{"formula": "GeSc₂SeTe₃", "sg": "Imm2", "xc": "hybrid DFT (HSE06)", "remark": "doubtful", "calculated maximum gap around the Fermi energy [eV]": 0.898, "calculated highest occupied to lowest unoccupied eigenvalue gap [eV]": 0.898}
{"formula": "ordered W₀.₅Mo₀.₅Se₂", "sg": "P-6m2", "case": "neutral Se vacancy (next to 3 W), biaxially strained by +0.75% in the (0001) plane, cell of 24 atoms", "xc": "DFT (LDA)", "calculated maximum gap around the Fermi energy [eV]": 0.441, "calculated highest occupied to lowest unoccupied eigenvalue gap [eV]": 0.441, "measured": "W0.5Mo0.5Se2 (monolayer, P63/mmc): optical gap = 1.63 eV (monolayer, 12 K, photoluminescence)"}
{"formula": "inverse spinel MgGa₂O₄", "sg": "Imma", "xc": "r2SCAN+D3(BJ)", "calculated maximum gap around the Fermi energy [eV]": 3.376, "calculated highest occupied to lowest unoccupied eigenvalue gap [eV]": 3.376}
{"formula": "Ca₂PbO₄", "sg": "Pbam", "case": "neutral Cu in an interstitial position, 28-atom host supercell", "xc": "PBE+D3(BJ)", "calculated maximum gap around the Fermi energy [eV]": 0.597, "calculated highest occupied to lowest unoccupied eigenvalue gap [eV]": 0.000, "measured": "Ca2PbO4 (Pbam): optical gap = 2.94 eV (from a Tauc plot, at an unstated temperature, by diffuse reflectance, on a powder)"}
{"formula": "schafarzikite-type ZnSb₂O₄", "case": "substitutional Al impurity at the Zn site, 1-in-4 replacement", "xc": "PBE0", "calculated maximum gap around the Fermi energy [eV]": 2.874, "calculated highest occupied to lowest unoccupied eigenvalue gap [eV]": 0.000}
{"formula": "PbSnO₃", "sg": "Cmcm", "case": "neutral Sn vacancy, 30-atom host supercell", "xc": "r2SCAN+D3(BJ)", "calculated maximum gap around the Fermi energy [eV]": 1.737, "calculated highest occupied to lowest unoccupied eigenvalue gap [eV]": 0.978, "measured": "undoped PbSnO3 (Fd-3m): band gap = 2.8 eV (powder, UV-vis diffuse reflectance)"}
{"formula": "HfSSe", "sg": "P3m1", "case": "under +1.5% of biaxial strain in the (0001) plane", "xc": "DFT-PBE", "calculated maximum gap around the Fermi energy [eV]": 0.776, "calculated highest occupied to lowest unoccupied eigenvalue gap [eV]": 0.776}
{"formula": "ordered In₀.₅Ga₀.₅S", "sg": "P-6m2", "case": "neutral Ga vacancy, 32-atom host supercell", "xc": "PBE+D3", "remark": "doubtful: the moment doesn't fit the electron count, so bands are partly filled on this k-mesh", "calculated maximum gap around the Fermi energy [eV]": 0.612, "calculated highest occupied to lowest unoccupied eigenvalue gap [eV]": 0.000}